Relaxed structures from a DFT study of P on O's site in ZnInGaO4 (R3m)

They can include metastable forms and reference structures, such as a clean host or a free molecule. Learned potentials proposed many of the starting structures, and made any amorphous part.

A periodic cell (Ga9In9O35PZn9, charge +7), relaxed in r2SCAN with forces of up to 0.47 eV/Å left:
63
Lattice="-4.966 -8.6013 0 4.966 -8.6013 0 -1.6553 -4.7785 8.5883" pbc="T T T"
O 1.487 -12.412 0.035
Zn -1.437 -2.878 0.057
O 3.272 -9.583 0.194
Zn -3.242 -6.12 0.236
Zn -0.253 -11.309 0.291
O -0.065 -15.362 0.47
O -1.734 -12.443 0.459
O -3.284 -9.554 0.513
O 0.015 -9.476 0.578
O -1.532 -6.783 0.621
O 1.608 -6.733 0.588
O -0.021 -3.955 0.609
Ga 3.202 -9.573 2.03
O 1.671 -14.214 2.295
Ga -0.064 -15.124 2.356
O 0.047 -11.512 2.354
O 3.209 -11.423 2.374
Ga -3.219 -9.642 2.388
O -0.165 -17.257 2.497
O -1.736 -14.309 2.468
Ga -1.711 -12.424 2.471
O -3.361 -11.513 2.453
Ga 1.636 -6.732 2.541
Ga 0.04 -9.552 2.554
O 1.754 -8.666 2.644
O -1.63 -8.638 2.63
Ga -1.643 -6.722 2.574
Ga -0.042 -3.836 2.568
Ga 1.637 -12.397 2.767
O 0 -5.75 2.85
O 0.018 -15.084 4.3
O -1.635 -12.337 4.381
O -3.354 -9.634 4.364
O -5.089 -12.2 4.529
O 0.05 -9.624 4.472
O -1.886 -6.749 4.523
In -0.034 -17.086 4.554
O -3.197 -15.439 4.57
O 1.654 -12.395 4.591
In -1.692 -14.214 5.366
In -1.668 -8.681 5.374
In -0.041 -5.753 5.409
In -3.29 -11.492 5.464
In 1.594 -14.315 5.61
In -0.04 -11.463 5.574
In 3.268 -11.575 5.747
In 1.47 -8.586 5.685
O -1.278 -16.795 6.326
O -3.358 -13.379 6.495
O -0.09 -13.431 6.525
O -1.722 -10.488 6.545
O 1.189 -16.616 6.634
O 1.737 -10.456 6.579
O -0.17 -7.631 6.577
O -1.652 -4.879 6.574
O -4.963 -10.289 6.779
P -0.067 -17.38 7.129
Zn -0.104 -13.31 8.444
Zn -3.284 -13.402 8.453
Zn -1.642 -10.569 8.498
Zn -1.583 -4.836 8.484
Zn 1.56 -10.531 8.585
Zn -0.093 -7.676 8.55

A periodic cell (Ga9In9O35PZn9, charge +6, atomic moments summing to 0.7 μB), relaxed in r2SCAN with forces of up to 0.44 eV/Å left:
63
Lattice="-4.966 -8.6013 0 4.966 -8.6013 0 -1.6553 -4.7785 8.5883" pbc="T T T"
Zn -1.325 -2.835 0.049
O 1.663 -12.418 0.138
Zn -0.233 -11.325 0.211
O 3.267 -9.564 0.197
Zn -3.267 -6.015 0.242
O -0.054 -15.338 0.502
O -1.727 -12.453 0.485
O -3.297 -9.563 0.51
O -0.016 -9.474 0.554
O -1.566 -6.759 0.605
O 1.614 -6.735 0.561
O 0.045 -3.955 0.613
Ga 3.19 -9.586 2.027
O 0.057 -11.513 2.319
O -0.141 -17.281 2.425
Ga -0.052 -15.215 2.427
O 1.653 -14.246 2.355
O 3.236 -11.435 2.391
Ga -3.26 -9.619 2.414
O -1.713 -14.336 2.493
Ga -1.687 -12.438 2.463
O -3.334 -11.502 2.506
Ga 0.012 -9.56 2.517
Ga 1.639 -6.732 2.517
O 1.725 -8.667 2.602
O -1.653 -8.631 2.623
Ga -1.643 -6.717 2.563
Ga -0.008 -3.844 2.563
Ga 1.643 -12.403 2.73
O 0.009 -5.755 2.789
O -0.013 -15.329 4.359
O -1.612 -12.378 4.379
O -3.434 -9.577 4.385
O 0.015 -9.638 4.441
In -0.396 -17.389 4.543
O -5.069 -12.248 4.529
O -1.831 -6.725 4.514
O -3.218 -15.436 4.554
O 1.634 -12.423 4.561
In -1.715 -8.677 5.348
In -1.667 -14.276 5.37
In -3.28 -11.481 5.421
In -0.039 -5.756 5.452
In 1.571 -14.377 5.567
In -0.039 -11.471 5.568
In 1.491 -8.615 5.612
In 3.252 -11.544 5.671
O -3.338 -13.372 6.485
O -0.077 -13.436 6.503
O -1.729 -10.491 6.532
O 1.718 -10.458 6.576
O -0.152 -7.664 6.555
O -1.681 -4.846 6.56
O -1.277 -16.518 6.681
O -3.691 -7.913 6.701
O -4.977 -10.128 6.757
P -0.002 -17.235 7.201
Zn -3.319 -13.383 8.446
Zn -0.118 -13.323 8.421
Zn -6.556 -13.393 8.478
Zn -1.65 -10.571 8.49
Zn -0.05 -7.665 8.522
Zn 1.584 -10.536 8.585

A periodic cell (Ga9In9O35PZn9, charge +7), relaxed in r2SCAN with forces of up to 0.17 eV/Å left:
63
Lattice="-4.966 -8.6013 0 4.966 -8.6013 0 -1.6553 -4.7785 8.5883" pbc="T T T"
Zn 1.641 -8.507 0.014
Zn -1.609 -2.886 0.048
Zn -1.448 -8.967 0.054
Zn -0.175 -0.33 0.108
O -1.953 -6.302 0.27
O 1.688 -12.67 0.355
O -1.7 -12.337 0.534
O -3.296 -9.495 0.483
P 1.717 -14.166 0.59
O 0.169 -9.647 0.616
O 3.148 -9.63 0.617
O 1.553 -6.63 0.554
O 0.046 -3.775 0.584
O -1.557 -14.376 2.2
O 1.592 -14.317 2.219
O -0.028 -17.088 2.275
O -1.631 -8.502 2.3
O 0.065 -11.5 2.396
Ga -1.62 -12.422 2.452
O 3.246 -11.495 2.495
Ga -3.311 -9.479 2.495
Ga 1.661 -6.652 2.495
Ga -0.002 -3.78 2.518
Ga 0.055 -9.556 2.564
Ga 3.273 -9.542 2.565
O -0.066 -5.705 2.554
O -3.295 -11.404 2.661
O 1.676 -8.551 2.651
Ga -0.119 -15.314 2.79
Ga 1.628 -12.317 2.796
Ga -1.579 -6.723 2.77
O -3.23 -15.157 4.439
O -1.543 -12.523 4.384
O -3.381 -9.405 4.448
O -1.527 -18.162 4.523
O -0.067 -9.568 4.463
O 0.049 -15.182 4.567
O 1.609 -12.529 4.595
O -5.022 -12.317 4.558
O -1.79 -6.617 4.576
In -3.173 -11.438 5.117
In 0.011 -5.737 5.413
In 0.003 -17.057 5.547
In 3.176 -11.449 5.476
In 1.642 -8.553 5.466
In -0.048 -11.434 5.627
In -1.674 -8.581 5.623
In -1.669 -14.281 5.651
In 1.632 -14.313 5.818
O -1.798 -10.528 6.534
O 0.006 -7.579 6.527
O -1.665 -16.235 6.597
O 1.654 -10.467 6.591
O -0.049 -13.321 6.672
O -3.406 -13.213 6.687
O -3.342 -7.664 6.695
O -1.569 -4.662 6.75
Zn -4.92 -12.479 7.623
O -1.111 -19.69 8.548
Zn -1.689 -16.275 8.544
Zn -1.641 -10.404 8.476
Zn 1.504 -10.388 8.533
Zn -0.006 -7.633 8.466

A periodic cell (Ga9In9O35PZn9, charge +6, atomic moments summing to 0.7 μB), relaxed in r2SCAN with forces of up to 0.25 eV/Å left:
63
Lattice="-4.966 -8.6013 0 4.966 -8.6013 0 -1.6553 -4.7785 8.5883" pbc="T T T"
Zn -1.566 -8.959 0.037
Zn 1.63 -8.533 0.027
O 0.46 -14.956 0.128
Zn -1.61 -2.871 0.058
Zn -0.078 -0.214 0.104
O 1.659 -12.701 0.297
O -2.011 -6.333 0.322
O -3.313 -9.594 0.549
O 1.588 -6.634 0.532
P 1.663 -14.171 0.642
O -1.701 -12.359 0.557
O 0.095 -9.621 0.584
O 3.218 -9.585 0.57
O 0.033 -3.799 0.578
O -0.013 -17.071 2.284
O -1.564 -14.378 2.257
O 1.59 -14.257 2.276
O -1.645 -8.506 2.321
O 0.077 -11.501 2.383
O 3.24 -11.486 2.437
Ga -1.617 -12.43 2.477
Ga 0.03 -9.551 2.538
Ga -3.314 -9.503 2.502
Ga 3.281 -9.523 2.514
Ga 1.658 -6.66 2.484
O -0.072 -5.747 2.464
Ga -0.005 -3.812 2.499
O 1.658 -8.559 2.578
O -3.292 -11.435 2.684
Ga -0.114 -15.315 2.83
Ga 1.64 -12.29 2.848
Ga -1.581 -6.73 2.772
O -3.245 -15.172 4.431
O -1.532 -12.513 4.409
O -0.063 -9.576 4.447
O -3.368 -9.403 4.44
O -1.556 -18.121 4.456
O -5.028 -12.41 4.47
O 0.067 -15.21 4.607
O 1.653 -12.495 4.639
O -1.78 -6.617 4.58
In -3.203 -11.442 5.103
In 3.244 -11.397 5.48
In 1.64 -8.556 5.451
In 0.012 -5.761 5.458
In 0.005 -17.111 5.603
In -1.67 -8.592 5.617
In -1.659 -14.295 5.65
In -0.033 -11.431 5.653
In 1.655 -14.304 5.84
O -1.794 -10.538 6.543
O 0.007 -7.614 6.54
O -1.677 -16.243 6.601
O 1.665 -10.447 6.589
O -3.405 -13.255 6.686
O -0.039 -13.329 6.679
O -3.321 -7.663 6.706
O -1.509 -4.661 6.757
Zn -4.862 -12.134 7.346
Zn -1.642 -10.427 8.487
Zn 1.535 -10.398 8.534
Zn -0.016 -7.664 8.48
Zn -1.715 -16.265 8.55

A periodic cell (Ga9In9O35PZn9, charge +7), relaxed in r2SCAN with forces of up to 0.32 eV/Å left:
63
Lattice="-4.966 -8.6013 0 4.966 -8.6013 0 -1.6553 -4.7785 8.5883" pbc="T T T"
Zn 0.005 -11.381 0.049
Zn -3.211 -5.697 0.037
Zn -0.006 -5.668 0.026
Zn -1.629 -8.454 0.123
Zn 1.587 -8.466 0.054
Zn 3.05 -11.654 0.296
Zn -3.057 -11.622 0.264
O -0.008 -15.528 0.417
O 3.709 -9.181 0.449
O -3.693 -9.148 0.495
O -0.021 -3.679 0.54
O -0.021 -9.505 0.604
O 1.635 -6.58 0.648
O -1.471 -12.504 0.725
O -1.651 -6.559 0.722
O 1.464 -12.533 0.763
Ga -0.017 -15.234 2.373
O -3.28 -11.3 2.389
O 3.27 -11.303 2.398
O 1.733 -8.563 2.401
O -1.711 -8.545 2.536
Ga 0.024 -9.486 2.573
Ga 1.683 -6.631 2.603
Ga -0.003 -3.693 2.608
O -1.554 -14.339 2.694
Ga -1.599 -12.382 2.688
Ga 1.602 -12.369 2.699
Ga -1.655 -6.605 2.655
O 0.015 -5.615 2.685
O -0.005 -17.023 2.805
O 0.005 -11.378 2.757
Ga -3.347 -9.435 2.76
Ga 3.329 -9.434 2.77
O 1.521 -14.365 2.853
O -4.998 -12.268 4.548
O 0.077 -9.391 4.517
O -1.632 -18.059 4.632
O -3.241 -15.27 4.56
O -1.723 -12.384 4.593
O 1.769 -12.361 4.609
O -3.357 -9.467 4.651
O -1.657 -6.595 4.656
In 0.099 -5.629 5.422
In -0.005 -11.375 5.536
In -1.607 -8.606 5.488
In 1.66 -14.216 5.591
In 3.324 -11.336 5.643
In -3.307 -11.405 5.716
In 1.676 -8.509 5.668
In 0.011 -17.228 5.781
In -1.772 -14.189 5.79
O -1.545 -16.121 6.648
O 0.025 -13.384 6.609
O 1.642 -10.436 6.645
O -4.982 -10.497 6.744
O -1.622 -10.416 6.661
O -3.428 -13.3 6.753
O -3.342 -7.462 6.786
O -0.018 -7.469 6.827
O -1.646 -4.694 7.007
Zn -1.668 -6.969 7.695
Zn 1.501 -10.429 8.532
P -1.648 -21.808 8.569

A periodic cell (Ga9In9O35PZn9, charge +6, atomic moments summing to 0.7 μB), relaxed in r2SCAN with forces of up to 0.37 eV/Å left:
63
Lattice="-4.966 -8.6013 0 4.966 -8.6013 0 -1.6553 -4.7785 8.5883" pbc="T T T"
Zn -3.216 -5.689 0.004
Zn -0.002 -5.666 0.029
Zn 0.011 -11.383 0.061
Zn -1.621 -8.457 0.098
Zn 1.583 -8.456 0.064
Zn -3.058 -11.652 0.253
Zn 3.06 -11.688 0.263
O 0.005 -15.506 0.453
O -3.688 -9.13 0.508
O 3.717 -9.147 0.48
O -0.026 -9.504 0.614
O 0 -3.686 0.555
O -1.467 -12.506 0.735
O -1.656 -6.562 0.701
O 1.64 -6.57 0.66
O 1.468 -12.538 0.77
Ga -0.006 -15.242 2.442
O -3.27 -11.303 2.385
O 3.274 -11.305 2.38
O 1.727 -8.563 2.401
O -1.704 -8.541 2.526
Ga 0.022 -9.485 2.582
Ga -1.648 -6.607 2.645
Ga 1.681 -6.63 2.608
Ga 0.002 -3.695 2.599
O -1.557 -14.34 2.685
Ga -1.593 -12.379 2.691
Ga 1.613 -12.365 2.701
O 0.012 -11.374 2.748
O 0.013 -5.617 2.67
O 0.001 -17.045 2.809
O 1.552 -14.357 2.818
Ga -3.333 -9.441 2.755
Ga 3.327 -9.44 2.758
O -4.999 -12.27 4.538
O 0.066 -9.399 4.529
O -1.66 -18.072 4.618
O -3.256 -15.271 4.555
O -1.719 -12.378 4.59
O 1.764 -12.378 4.611
O -3.332 -9.481 4.638
O -1.652 -6.606 4.649
In 0.08 -5.625 5.433
In 1.506 -14.323 5.46
In -1.613 -8.602 5.52
In 0.003 -11.384 5.569
In 3.319 -11.346 5.648
In 0.001 -17.157 5.697
In -3.315 -11.395 5.713
In 1.667 -8.515 5.68
In -1.733 -14.212 5.767
O -1.604 -16.145 6.681
O -3.413 -13.305 6.729
O 0.015 -13.334 6.662
O -4.988 -10.444 6.71
O -1.624 -10.422 6.669
O 1.645 -10.439 6.663
O -3.294 -7.508 6.843
O -0.018 -7.464 6.839
O -1.644 -4.669 7.03
Zn -1.661 -6.904 7.707
P -1.644 -21.78 8.582
Zn 1.527 -10.438 8.555

A periodic cell (Ga9In9O35PZn9, charge +5), relaxed in r2SCAN with forces of up to 0.41 eV/Å left:
63
Lattice="-4.966 -8.6013 0 4.966 -8.6013 0 -1.6553 -4.7785 8.5883" pbc="T T T"
Zn -1.633 -8.466 0.012
P 0.088 -16.955 0.129
Zn -1.721 -14.256 0.094
Zn 0 -11.355 0.082
Zn 1.592 -8.479 0.066
Zn -3.239 -5.673 0.127
Zn 3.218 -11.666 0.22
Zn -3.229 -11.596 0.178
O 3.807 -9.2 0.469
O 0.02 -15.488 0.592
O -0.066 -9.463 0.634
O -3.588 -9.078 0.632
O 0.01 -3.799 0.639
O -1.575 -12.387 0.668
O 1.545 -12.416 0.697
O -1.605 -6.61 0.68
O 1.631 -6.596 0.651
O -3.3 -11.293 2.425
O 3.301 -11.307 2.413
O 1.747 -8.603 2.383
O -1.583 -14.292 2.531
O 1.63 -14.301 2.582
Ga -1.626 -12.336 2.639
Ga 0.023 -9.488 2.594
Ga 1.704 -6.661 2.572
Ga -1.632 -6.623 2.615
Ga 0.007 -3.709 2.609
Ga 1.641 -12.329 2.653
O 0.012 -11.378 2.681
Ga -3.35 -9.434 2.746
O -1.687 -8.54 2.692
O -0.035 -17.073 2.789
Ga -0.012 -15.211 2.83
Ga 3.328 -9.471 2.822
O 0.032 -5.661 2.785
O -3.178 -15.341 4.516
O -5.016 -12.257 4.549
O -1.708 -12.383 4.556
O 1.737 -12.402 4.595
O -3.385 -9.5 4.648
O 0.104 -9.44 4.554
O -1.668 -18.113 4.68
O -1.722 -6.571 4.668
In 1.242 -14.424 5.197
In 0.128 -5.656 5.257
In -1.628 -8.628 5.46
In 0.012 -11.417 5.616
In -1.71 -14.23 5.736
In -3.322 -11.415 5.713
In 3.29 -11.406 5.717
In 1.661 -8.542 5.743
In -0.019 -17.214 5.787
O -1.632 -10.435 6.645
O -1.624 -16.15 6.701
O -3.418 -13.357 6.657
O 0.008 -13.336 6.696
O 1.64 -10.463 6.743
O -4.986 -10.495 6.788
O -3.302 -7.563 6.812
O -0.097 -7.436 6.78
O -1.488 -4.572 7.154
Zn -1.77 -6.548 7.266
Zn -1.637 -10.471 8.584

A periodic cell (Ga25In25O99PZn25, charge +5), relaxed in r2SCAN with forces of up to 0.12 eV/Å left:
175
Lattice="-8.2766 -4.7785 8.5883 0 9.557 8.5883 -8.2766 4.7785 -8.5883" pbc="T T T"
O -8.305 4.871 -5.978
Ga -6.688 3.882 -5.884
Ga -9.895 3.853 -5.846
Ga -8.301 6.706 -5.26
O -9.917 3.803 -3.984
O -6.664 3.815 -4.008
In -8.299 10.412 -3.296
In -13.242 1.938 -3.06
In -3.329 1.936 -3.046
In -4.965 4.775 -2.966
In -9.944 1.887 -2.916
In -6.631 1.897 -2.935
In -11.613 4.773 -2.948
In -9.992 7.635 -2.936
In -6.593 7.634 -2.922
In -8.285 4.721 -2.833
O -8.292 8.626 -2.006
O -8.283 2.821 -1.884
O -11.622 2.852 -1.938
O -4.955 2.855 -1.944
O -9.928 5.746 -1.923
O -6.644 5.744 -1.926
Zn -8.341 12.188 -1.039
Zn -13.18 0.087 -0.059
Zn -9.939 -0.012 0.032
Zn -3.356 0.045 -0.047
Zn -11.602 2.879 0.036
Zn -4.967 2.864 0.031
Zn -1.704 2.89 -0.035
Zn -8.286 8.544 -0.012
Zn -8.284 2.843 0.092
Zn -9.952 5.73 0.075
Zn -6.614 5.727 0.072
Zn -10.188 11.048 0.064
Zn -6.409 11.168 0.089
O -8.297 10.601 0.421
O -9.969 7.685 0.544
O -6.613 7.677 0.544
O -13.292 1.936 0.566
O -9.97 1.9 0.564
O -6.604 1.893 0.565
O -3.281 1.908 0.556
O -11.626 4.787 0.56
O -8.285 4.78 0.551
O -4.948 4.773 0.558
O -9.974 11.564 2.281
O -6.621 11.579 2.279
O -3.216 -0.058 2.378
O -13.346 -0.036 2.404
O -8.29 8.694 2.41
Ga -11.623 -0.955 2.527
Ga -4.951 -0.964 2.524
Ga -8.287 -0.942 2.51
O -9.967 -0.011 2.482
O -6.603 -0.017 2.483
Ga -13.324 1.903 2.532
Ga -9.962 1.908 2.524
Ga -6.611 1.904 2.524
Ga -3.255 1.888 2.527
O -15.06 2.779 2.488
O -11.648 2.845 2.514
O -4.923 2.838 2.509
O -1.529 2.779 2.471
O -8.286 2.857 2.484
Ga -14.93 4.712 2.52
Ga -1.658 4.717 2.509
Ga -11.604 4.764 2.528
Ga -8.283 4.778 2.524
Ga -4.969 4.759 2.525
O -13.287 5.679 2.519
O -9.947 5.749 2.475
O -6.622 5.749 2.473
O -3.296 5.687 2.507
Ga -13.276 7.587 2.526
Ga -3.321 7.595 2.514
Ga -9.945 7.663 2.528
Ga -6.634 7.663 2.529
O -11.631 8.573 2.533
O -4.961 8.589 2.513
Ga -8.296 10.585 2.54
Ga -11.668 10.489 2.575
Ga -4.918 10.5 2.573
O -8.288 -0.887 4.449
O -8.289 10.594 4.449
O -11.642 -0.924 4.471
O -4.924 -0.921 4.465
O -13.309 1.884 4.483
O -9.949 1.916 4.46
O -6.627 1.913 4.459
O -3.27 1.864 4.478
O -14.844 4.717 4.501
O -1.745 4.71 4.487
O -11.575 4.767 4.47
O -8.291 4.782 4.455
O -5.013 4.758 4.466
O -13.212 7.567 4.492
O -3.398 7.564 4.478
O -9.909 7.663 4.462
O -6.669 7.662 4.462
O -11.55 10.531 4.48
O -5.021 10.529 4.48
In -1.79 8.602 5.347
In -14.801 8.612 5.395
In -8.286 -2.757 5.485
In -9.952 0.028 5.529
In -6.624 0.026 5.523
In -11.585 2.86 5.523
In -8.288 2.871 5.519
In -4.994 2.856 5.521
In -9.925 5.73 5.534
In -6.658 5.727 5.536
In -3.395 5.688 5.541
In -11.56 8.59 5.548
In -13.194 5.697 5.553
In -8.288 8.608 5.558
In -5.021 8.59 5.558
O -9.934 -1.895 6.589
O -6.634 -1.893 6.584
O -11.592 0.97 6.623
O -8.287 0.967 6.59
O -4.989 0.968 6.626
O -13.229 3.831 6.643
O -9.938 3.82 6.593
O -6.644 3.818 6.598
O -3.352 3.816 6.637
O -11.589 6.685 6.61
O -8.292 6.688 6.607
O -4.998 6.679 6.609
O -9.936 9.532 6.637
O -6.64 9.54 6.634
O -3.304 9.534 6.578
O -13.252 9.552 6.575
O -1.662 6.714 6.678
O -14.965 6.755 6.709
P -8.248 -4.601 8.431
Zn -6.594 -1.88 8.545
Zn -8.292 0.97 8.525
Zn -9.918 3.811 8.533
Zn -6.675 3.807 8.542
Zn -11.565 0.926 8.587
Zn -5.022 0.919 8.592
Zn -13.167 3.731 8.608
Zn -3.434 3.693 8.6
Zn -11.494 6.695 8.56
Zn -8.298 6.679 8.565
Zn -5.1 6.684 8.561
Zn -6.625 9.539 8.616
O -8.284 -3.119 8.73
O -1.228 8.925 8.863
O -15.258 8.988 8.932
O -11.648 8.584 9.139
O -8.285 8.577 9.145
O -4.922 8.572 9.134
O -9.888 -0.033 9.161
O -6.7 -0.032 9.168
O -11.521 2.832 9.169
O -8.301 2.84 9.198
O -5.077 2.818 9.178
O -3.538 5.614 9.2
O -13.073 5.651 9.195
O -9.916 5.686 9.175
O -6.68 5.686 9.175
Ga -8.293 2.862 11.12
Ga -9.923 5.732 11.117
Ga -6.663 5.728 11.118
O -8.292 6.7 11.147
O -6.645 3.804 11.25
O -11.562 6.693 11.159
O -5.021 6.685 11.163
O -8.293 0.947 11.294
O -9.946 3.808 11.269
O -9.898 5.757 13.114
O -6.679 5.751 13.112
O -8.292 2.895 13.192
O -8.23 4.73 15.437

A periodic cell (Ga25In25O99PZn25, charge +7), relaxed in r2SCAN with forces of up to 0.11 eV/Å left:
175
Lattice="-8.2766 -4.7785 8.5883 0 9.557 8.5883 -8.2766 4.7785 -8.5883" pbc="T T T"
Ga -8.271 6.637 -6.381
O -8.269 4.853 -5.878
Ga -9.896 3.834 -5.794
Ga -6.64 3.834 -5.798
O -9.885 3.79 -3.938
O -6.654 3.789 -3.941
In -8.275 10.399 -3.342
In -13.216 1.923 -3.104
In -3.32 1.923 -3.096
In -9.936 1.852 -2.893
In -6.604 1.851 -2.898
In -11.602 4.769 -2.926
In -4.937 4.768 -2.935
In -10.081 7.683 -2.869
In -6.463 7.686 -2.874
In -8.269 4.612 -2.717
O -8.272 8.532 -2.105
O -9.866 5.778 -1.977
O -6.672 5.779 -1.98
O -11.621 2.84 -1.929
O -4.921 2.841 -1.931
O -8.268 2.728 -1.833
Zn -8.274 12.072 -1.055
Zn -14.695 2.988 -0.191
Zn -1.853 2.993 -0.184
Zn -13.16 0.077 -0.061
Zn -3.388 0.078 -0.058
Zn -11.582 2.859 0.049
Zn -4.967 2.861 0.046
Zn -8.272 8.547 -0.042
Zn -8.274 2.805 0.144
Zn -9.94 5.734 0.075
Zn -6.609 5.734 0.073
Zn -10.176 11.157 0.128
Zn -6.367 11.163 0.13
O -8.27 10.578 0.404
O -11.609 4.776 0.539
O -8.273 4.771 0.509
O -4.94 4.777 0.542
O -9.946 7.689 0.507
O -6.599 7.687 0.512
O -13.313 1.92 0.601
O -9.972 1.867 0.567
O -6.574 1.866 0.567
O -3.237 1.92 0.595
O -9.936 11.57 2.283
O -6.602 11.567 2.289
O -13.344 -0.046 2.426
O -3.189 -0.049 2.409
O -8.271 2.853 2.443
O -9.93 5.748 2.437
O -6.615 5.746 2.441
O -8.273 8.686 2.4
Ga -11.601 -0.967 2.53
Ga -8.269 -0.951 2.5
Ga -4.939 -0.967 2.529
O -9.952 -0.023 2.493
O -6.587 -0.022 2.498
Ga -9.945 1.895 2.524
Ga -6.598 1.895 2.522
O -11.634 2.838 2.501
O -4.908 2.837 2.502
Ga -14.895 4.728 2.543
Ga -1.649 4.728 2.539
Ga -11.583 4.76 2.524
Ga -8.273 4.774 2.51
Ga -4.963 4.76 2.525
O -13.261 5.676 2.502
O -3.284 5.68 2.506
Ga -13.248 7.594 2.526
Ga -3.294 7.593 2.521
Ga -9.922 7.662 2.515
Ga -6.622 7.66 2.517
O -11.601 8.575 2.509
O -4.941 8.573 2.511
Ga -13.278 1.881 2.575
Ga -3.266 1.879 2.572
O -15.034 2.77 2.645
O -1.513 2.771 2.617
Ga -11.652 10.485 2.579
Ga -4.88 10.484 2.578
Ga -8.27 10.567 2.561
O -8.271 -0.879 4.437
O -8.276 4.767 4.437
O -9.893 7.652 4.447
O -6.649 7.65 4.447
O -11.639 -0.921 4.47
O -4.894 -0.914 4.468
O -13.265 1.882 4.516
O -9.923 1.923 4.453
O -6.62 1.925 4.452
O -3.273 1.878 4.514
O -14.789 4.717 4.515
O -1.757 4.707 4.512
O -11.547 4.758 4.463
O -5.002 4.755 4.463
O -13.173 7.565 4.48
O -3.366 7.567 4.481
O -11.516 10.516 4.477
O -5.016 10.515 4.478
O -8.271 10.584 4.461
In -8.267 -2.769 5.4
In -14.765 8.59 5.395
In -1.773 8.588 5.397
In -9.932 0.032 5.492
In -6.608 0.034 5.489
In -11.527 2.862 5.547
In -8.272 2.869 5.533
In -5.015 2.86 5.546
In -9.898 5.725 5.527
In -6.651 5.723 5.524
In -11.537 8.577 5.55
In -8.269 8.588 5.549
In -5.005 8.576 5.546
In -13.143 5.716 5.558
In -3.403 5.712 5.551
O -9.906 -1.912 6.534
O -6.625 -1.905 6.525
O -8.271 0.948 6.589
O -11.557 0.958 6.636
O -4.986 0.959 6.64
O -9.901 3.822 6.61
O -6.643 3.822 6.61
O -11.547 6.685 6.615
O -8.271 6.678 6.599
O -4.997 6.682 6.61
O -9.915 9.499 6.644
O -6.622 9.501 6.64
O -3.301 9.546 6.585
O -13.232 9.551 6.577
O -13.138 3.861 6.68
O -3.406 3.86 6.678
O -14.9 6.731 6.708
O -1.64 6.721 6.704
P -8.254 -4.68 8.425
Zn -8.273 0.963 8.517
Zn -8.266 6.667 8.549
Zn -11.549 0.937 8.603
Zn -5.003 0.934 8.609
Zn -13.127 3.735 8.644
Zn -3.42 3.734 8.643
Zn -9.881 3.806 8.554
Zn -6.658 3.804 8.554
Zn -11.45 6.69 8.561
Zn -5.087 6.691 8.553
Zn -9.928 9.517 8.62
Zn -6.619 9.518 8.615
O -8.259 -3.179 8.877
O -15.267 8.92 8.92
O -1.237 8.908 8.906
O -8.271 8.557 9.149
O -9.858 -0.057 9.196
O -6.695 -0.069 9.199
O -11.486 2.822 9.177
O -8.271 2.809 9.21
O -5.058 2.821 9.181
O -13.024 5.652 9.216
O -9.878 5.685 9.183
O -6.656 5.684 9.182
O -3.519 5.654 9.214
O -11.643 8.574 9.154
O -4.904 8.573 9.154
Ga -8.272 2.86 11.129
Ga -9.893 5.716 11.116
Ga -6.638 5.717 11.114
O -9.918 3.794 11.248
O -11.529 6.683 11.191
O -8.266 6.69 11.191
O -5.003 6.683 11.198
O -8.273 0.932 11.34
O -6.626 3.795 11.257
O -9.889 5.719 13.114
O -6.649 5.72 13.113
O -8.27 2.893 13.214
O -8.251 4.798 15.456
